Crystal & Symmetry & System & experiment & Theory & Remark & Atomic volume [Å³/atom] \\
\hline
tetragonal Os$_{2}$Si$_{3}$ & P-4c2 & - & volume 13.75 Å³/atom (diffraction) & DFT-PBEsol & - & 14.0 \\
monoclinic ordered In$_{0.1}$Ga$_{0.1}$Al$_{0.8}$As & Cm & - & - & PET-OMat-S (machine-learned potential) & - & 24.1 \\
tetragonal HfO$_{4}$Sn & P-4m2 & - & - & PET-OMAD-S (machine-learned potential) & - & 11.2 \\
Fe5Co4Mn & P4/mmm & - & - & DFT-PBEsol & - & 10.9 \\
trigonal As$_{2}$Mg$_{3}$ & - & - & As2Mg3 (Pn-3m): volume 22.70 Å³/atom (diffraction) & PET-MAD-S 1.6 (machine-learned potential) & - & 21.2 \\
orthorhombic Hf$_{2}$N$_{7}$Ti$_{5}$ & Immm & biaxially strained by -1.2% in the (001) plane & - & GFN1-xTB (tight binding) & - & 9.4 \\
YGa3N4 & Pmmm & - & - & DFT-PBEsol & - & 10.8 \\
tetragonal As$_{3}$GaSb$_{2}$ & I-4m2 & - & - & DFT-PBEsol & - & 27.9 \\
monoclinic Al$_{4}$Co & C2/m & at 10 gigapascals & - & DFT (LDA) & - & 12.8 \\
trigonal CNbTa & P-3m1 & - & - & PET-OMat-S (machine-learned potential) & - & 14.1 \\
tetragonal KLaO$_{6}$Ti$_{2}$ & I-42m & biaxially strained by +1.6% in the (001) plane & - & PET-OMat-S (machine-learned potential) & - & 12.4 \\
AlTiBi2O6 & #123 & - & - & PBEsol+U & - & 11.5 \\
tetragonal ordered W$_{0.5}$Mo$_{0.5}$O$_{3}$ & P4cc & biaxially strained by -0.75% in the (001) plane & - & DFT-PBEsol & - & 13.3 \\
rocksalt MgO & - & biaxially strained by +1.2% in the (001) plane & unstrained MgO (Fm-3m): volume 9.31 Å³/atom (296 K, diffraction) & rigid-ion Morse (force field) & - & 9.7 \\
Hg3S2Se & C2 & - & - & PBE+D3(BJ) & - & 24.6 \\
rhombohedral Bi$_{2}$I$_{2}$P$_{2}$Sn & R3m & - & - & PBE+D3(BJ) & - & 28.5 \\
NiPt3Pd2Au2 & Fmm2 & +1.5% biaxial strain in the (010) plane & - & DFT-PBE & - & 15.9 \\
ZB AsGa & - & +4.5% uniaxial strain parallel to [110] & unstrained AsGa (F-43m): volume 22.59 Å³/atom (diffraction) & MACE-MPA-0 (machine-learned potential) & - & 24.1 \\
hexagonal MoS$_{4}$V & P-6m2 & biaxially strained by -0.5% in the (0001) plane & - & DFT (LDA) & doubtful & 16.3 \\
antifluorite K2ReCl6 & Fm-3m & - & volume 26.64 Å³/atom (diffraction) & DFT-PBEsol & - & 25.7 \\
monoclinic AlB$_{3}$N$_{4}$ & C2/m & biaxially strained by +0.5% in the (001) plane & - & rVV10 & - & 9.4 \\
monoclinic AlInNSb & Cm & biaxially strained by -2% in the (010) plane & - & PET-MAD-S 1.6 (machine-learned potential) & - & 19.5 \\
B1 GaP & - & - & GaP (F-43m): volume 20.24 Å³/atom (diffraction) & DFT (r2SCAN) & - & 16.7 \\
trigonal STe$_{2}$V$_{2}$ & P3m1 & biaxially strained by -3.6% in the (0001) plane & - & MACE-MPA-0 (machine-learned potential) & - & 22.7 \\
tetragonal ordered W$_{0.5}$Mo$_{0.5}$Ge$_{0.25}$Si$_{1.75}$ & P4mm & biaxially strained by +2.4% in the (001) plane & - & DFT-PBE & - & 14.4 \\
cubic ordered Mg$_{0.75}$Zn$_{0.25}$O & Pm-3m & -3% uniaxial strain parallel to [111] & - & PET-OMat-S (machine-learned potential) & - & 9.6 \\
monoclinic ordered Hf$_{0.5}$Ti$_{0.5}$SiO$_{4}$ & P2 & - & - & MACE-MPA-0+D3(BJ) (machine-learned potential) & - & 10.5 \\
monoclinic ordered MnGeSe$_{1.5}$Te$_{0.5}$ & Pm & -2.4% uniaxial strain parallel to [100] & - & rev-vdW-DF2 & - & 21.9 \\
alpha-quartz O$_{2}$Si & - & biaxially strained by -1.6% in the (0001) plane & unstrained O2Si (P3221): volume 12.58 Å³/atom (298 K, diffraction) & Vashishta (force field) & - & 12.3 \\
cubic SeZn & - & -2% uniaxial strain parallel to [111] & unstrained SeZn (F-43m): volume 22.55 Å³/atom (diffraction) & RPBE & - & 24.2 \\
W3Re7 & P3m1 & - & - & DFT-PBEsol & - & 15.0 \\
α-quartz GeO$_{2}$ & - & - & volume 13.53 Å³/atom (diffraction) & MACE-MPA-0 (machine-learned potential) & - & 14.4 \\